DFT results

PBE+U run on Li2NbBiO6 [R3], Sn substituting for Bi, 1 in 4 (remark: doubtful) finished: net μ_spin per cell = 0.972 μ_B
PBE run on chalcopyrite CuInS2 [I-42d], (110) surface, 7.9 Å film finished: theoretical bandgap = 0.7 eV; vs experimental value: bulk CuInS2 (I-42d): band gap = 1.55 eV (bulk)
MS2 run on BiFe₂AlO₆ [R3] finished: theoretical largest energy gap near the Fermi level = 1.108 eV, theoretical HOMO-LUMO gap = 1.108 eV
PBE run on SrLaBi (100) surface [I4/mmm], film thickness 7.3 Å finished: density of electronic states g(E) within roughly 0.2 eV on either side of the Fermi level = 1.171 states/eV per atom
PBEsol run on CdPb [P-6m2], (11-20) surface, 8.5 Å film finished: specific surface energy = 0.4 J/m²
PBE+D3(BJ) run on LaLuO₃ (001) surface [Pnma], film thickness 5.8 Å finished: theoretical minimum direct band gap = 3.255 eV; vs experimental value: LaLuO3 (Pnma): optical gap = 5.6 eV (at an unstated temperature, on a single crystal)
PBEsol run on hexagonal Na3Bi [P63/mmc], neutral Bi vacancy, 24-atom cell finished: theoretical HOMO-LUMO gap = 0.000 eV
vdW-DF-cx run on BiSbTe₃ [C2/m], sheet, 1 monolayer finished: theoretical minimum direct band gap = 1.028 eV
PBEsol run on KGdO2 [R-3m], (11-20) surface, 7.0 Å film finished: magnetic moment = 1.8 Bohr magnetons per atom
r2SCAN run on YCo₂B₂ [I4/mmm], manganese-for-cobalt substitution (MnCo), 1 out of 10 (remark: doubtful: it includes the strain energy of another functional's geometry) finished: energy of substitution = 0.8 eV
vdW-DF-C09 run on Na₂H₆SnO₆ [R3̄], sheet, 1 monolayer finished: electron affinity (EA) = 2.1 eV
LDA run on SnPbGe₂ (100) surface [Pmn2₁], film thickness 4.4 Å finished: ionization potential = 4.9 eV
PBEsol run on Sn4GeC3 [P-43m] finished: Hill-averaged shear modulus G_H = 54.77 GPa, aggregate Young's modulus Y (VRH) = 139.4 GPa, Γ-point frequency of the computational cell's topmost phonon branch = 520.9 1/cm, formation energy referenced to the F4̄3m phases of SnC and SnGe = 220.3 meV/atom
PBE run on SnS2 [Fd-3m], (001) surface, 10.4 Å film (remark: doubtful: it includes the strain energy of another functional's geometry) finished: specific surface energy = 0.3 J/m²
r2SCAN run on RuB2 [Pmmn], Pd substituting for Ru, 1 in 16 finished: density of electronic states g(E) within roughly 0.4 eV on either side of the Fermi level = 0.264 states/eV per atom
r2SCAN run on InAlAsBi [R3m], selenium-for-arsenic substitution (SeAs), 1 out of 7 finished: energy of substitution = 0.1 eV
r2SCAN run on geikielite (MgTiO₃) [R3̄], (0001) face, film thickness 9.4 Å finished: electron affinity (EA) = 1.6 eV
LDA run on Ru, cobalt on a lattice site (CoRu), 4.17% Co-doped (remark: doubtful: the k-mesh, or the interpolation on it, may be too coarse) finished: density of electronic states g(E) within roughly 0.4 eV on either side of the Fermi level = 0.870 states/eV per atom
rev-vdW-DF2 run on ZrPt₂Se₃Te₃ [Cm], sheet, 1 monolayer finished: formation energy from the elements = -0.5 eV per atom
PBE run on NiO [R3̄m], neutral nickel monovacancy (VNi), cell size N_atoms = 28 (remark: doubtful) finished: net μ_spin per cell = 0.000 μ_B
r2SCAN run on Pb2SSe [P4/mmm], (110) surface, 12.0 Å film finished: ionization potential = 4.5 eV
r2SCAN+D4 run on Sb₂SeTe₂ [R3m] (remark: doubtful: it includes the strain energy of another functional's geometry) finished: formation energy from the elements = -0.2 eV per atom
PBE run on InGaAs2 [Cm], (010) surface, 10.4 Å film finished: ionization potential = 4.8 eV
PBEsol run on ordered Hg₀.₂₅Zn₀.₇₅S (010) surface [Cm], film thickness 5.8 Å finished: electron affinity (EA) = 3.9 eV
HSE06 run on ordered InP₀.₅Sb₀.₅ [P3m1], neutral antimony-on-indium antisite defect (SbIn) (next to 1 P and 3 Sb), cell size N_atoms = 36 finished: highest spin magnetic moment among all atomic sites = 0.023 μ_B
PBE run on TiVO4 [Cmmm], (010) surface, 6.6 Å film finished: ionization potential = 5.3 eV
revTPSS run on HfZr3N4 [Pm-3m] finished: density of electronic states g(E) within roughly 0.4 eV on either side of the Fermi level = 0.326 states/eV per atom, formation energy referenced to the Fm3̄m phases of ZrN and HfN = 2.935 meV/atom
r2SCAN run on HfTa2Nb2C5 [Imm2], (010) surface, 4.5 Å film finished: WF = 3.1 eV
PBE run on CdTe, antimony-for-tellurium substitution (SbTe), 1 out of 16 finished: energy of substitution = 1.5 eV
r2SCAN run on CrF3 [R-3c], neutral Cr interstitial, 32-atom cell finished: net μ_spin per cell = 30 μ_B
r2SCAN+rVV10 run on ScAlO3 [R3c], In substituting for Al, 1 in 8 finished: theoretical largest energy gap near the Fermi level = 5.263 eV, theoretical HOMO-LUMO gap = 5.263 eV
r2SCAN run on LaIrSi₃ (100) surface [I4mm], film thickness 8.6 Å finished: WF = 4.1 eV